DFT results

monoclinic FeAsO4 by HSE -> calculated least direct gap 4.14 eV, calculated band gap with spin-orbit coupling 4.13 eV
MgAl3GeN5 in Cmc21 by HSEsol -> calculated least direct gap 4.09 eV, calculated band gap with spin-orbit coupling 4.09 eV, density 3.84 g/cm³, energy above competing phases 34 meV/atom
xenotime-type LuAsO4 by HSE -> calculated least direct gap 6.03 eV, density 6.86 g/cm³, energy above competing phases -185 meV/atom
smirnite (Bi2O2(TeO3)) by HSE -> calculated least direct gap 3.14 eV, calculated band gap with spin-orbit coupling 3.07 eV [experiment: band gap = 3.21 eV]
SrIr2S4 in No. 11 by r²SCANh -> calculated least direct gap 2.09 eV, density 6.71 g/cm³, energy above competing phases 44 meV/atom
LiB6C in Immm by HSE -> calculated least direct gap 3.49 eV
BiTeOF7 in No. 2 by HSEsol -> calculated least direct gap 5.51 eV, calculated band gap with spin-orbit coupling 5.32 eV, density 4.66 g/cm³, energy above competing phases 32 meV/atom
K2GeTeS2 in No. 12 by HSE -> calculated least direct gap 2.43 eV, calculated band gap with spin-orbit coupling 2.12 eV